{"formula": "Ca₃In₄O₈", "sg": "I4/mmm, #139", "xc": "DFT (r2SCAN)", "calculated band gap [eV]": 0.0}
{"formula": "CsCuSe₃Te", "sg": "P2₁3, #198", "xc": "hybrid DFT (HSE06)", "calculated band gap [eV]": 2.3}
{"formula": "LiScSn", "sg": "F-43m", "xc": "hybrid DFT (HSE06)", "calculated band gap [eV]": 1.0}
{"formula": "Ag₁₂Al₁₇", "sg": "I-43m, #217", "xc": "DFT (r2SCAN)", "calculated band gap [eV]": 0.0}
{"formula": "AlCdCuHgTe₄", "sg": "I-4, #82", "xc": "hybrid DFT (HSE06)", "calculated band gap [eV]": 1.4}
{"formula": "CdHgP₄", "sg": "C2, #5", "xc": "r²SCAN+rVV10", "calculated band gap [eV]": 0.7}
{"formula": "B₃FN₂O", "sg": "Pnma, #62", "xc": "hybrid DFT (HSE06)", "calculated band gap [eV]": 6.3}
{"formula": "CuDyNiSi₂", "sg": "I-4m2, #119", "xc": "DFT (r2SCAN)", "remark": "4f levels left out", "calculated band gap [eV]": 0.0}
{"formula": "Li5RhIr4", "sg": "P-6m2", "xc": "r²SCAN+rVV10", "calculated band gap [eV]": 0.0}
{"formula": "NaAsSeS", "sg": "Pm", "xc": "DD-r²SCANH with spin-orbit coupling", "calculated band gap [eV]": 0.5}
{"formula": "O₁₀SbV₃", "sg": "Pc, #7", "xc": "hybrid DFT (HSE06)", "calculated band gap [eV]": 2.8}
{"formula": "PtSnTe2Cl2", "sg": "R-3m", "xc": "hybrid DFT (HSE06)", "calculated band gap [eV]": 1.2}
{"formula": "HfSnO4", "sg": "Cmmm", "xc": "DD-r²SCANH with spin-orbit coupling", "calculated band gap [eV]": 5.2}
{"formula": "wurtzite-stannite Cu₂MgSe₄Si", "xc": "hybrid DFT (HSE06)", "calculated band gap [eV]": 2.1}
{"formula": "Bi₂Ca₃Te₆", "sg": "R-3m, #166", "xc": "r²SCAN+rVV10", "calculated band gap [eV]": 1.1}
{"formula": "Cu₁₅FeS₃₆Zn₂₀", "sg": "P3m1, #156", "xc": "DFT (r2SCAN)", "calculated band gap [eV]": 0.0}
{"formula": "LiLuO₂", "sg": "R-3m, #166", "xc": "hybrid DFT (HSE06)", "calculated band gap [eV]": 6.1}
{"formula": "AlAs₃HfO₁₂Tl₂", "sg": "P2₁3, #198", "xc": "hybrid DFT (HSE06)", "calculated band gap [eV]": 5.3}
{"formula": "CaTi2O4", "sg": "Cmcm", "xc": "DFT (r2SCAN)", "calculated band gap [eV]": 0.0}
{"formula": "Ba₂O₆SrW", "sg": "I4/m, #87", "xc": "hybrid DFT (HSE06)", "calculated band gap [eV]": 4.4}
{"formula": "3C-silicon carbide", "xc": "DD-RSH-CAM", "calculated band gap [eV]": 2.5, "expt.": "band gap = 2.3 eV (β (cubic, 3C))"}
{"formula": "GeIrTa", "sg": "F-43m, #216", "xc": "DFT (r2SCAN)", "calculated band gap [eV]": 1.2, "expt.": "band gap = 1.64 eV (cubic half-Heusler (LiAlSi-type), ceramic, 300 K, UV-vis diffuse reflectance)"}
{"formula": "BaHPSr", "sg": "P2₁/c, #14", "xc": "DD-RSH-CAM with spin-orbit coupling", "calculated band gap [eV]": 2.3}
{"formula": "aluminum antimonate", "sg": "Cmmm, #65", "xc": "DD-r²SCANH with spin-orbit coupling", "calculated band gap [eV]": 5.3}
{"formula": "Cu3BO3", "sg": "R-3c", "xc": "DD-r²SCANH with spin-orbit coupling", "calculated band gap [eV]": 2.3}
{"formula": "AlLiSn₃", "sg": "P-4m2, #115", "xc": "hybrid DFT (HSE06)", "calculated band gap [eV]": 0.0}
{"formula": "CsCdSb", "sg": "P4/nmm", "xc": "DFT (r2SCAN)", "calculated band gap [eV]": 0.0}
{"formula": "Ba₃O₆RuY", "sg": "R-3c, #167", "xc": "hybrid DFT (HSE06)", "calculated band gap [eV]": 1.9}
{"formula": "Mg₂N₈Si₅", "sg": "Cc, #9", "xc": "DFT (r2SCAN)", "calculated band gap [eV]": 3.9}
{"formula": "NiO₃₆Sr₁₈Ti₈", "sg": "C2/m, #12", "xc": "DFT (r2SCAN)", "calculated band gap [eV]": 1.7}
{"formula": "Ba₄Bi₂Te", "sg": "I-42d, #122", "xc": "r²SCAN+rVV10", "calculated band gap [eV]": 1.2}
{"formula": "delafossite copper aluminum oxide", "sg": "R-3m, #166", "xc": "DD-r²SCANH with spin-orbit coupling", "calculated band gap [eV]": 3.9}